[r2SCAN+rVV10] monoclinic C4O2S4 [P21/c, #14]: volume = 16.4 Å³ per atom; vs experimental value: volume 17.27 Å³/atom (293 K, diffraction)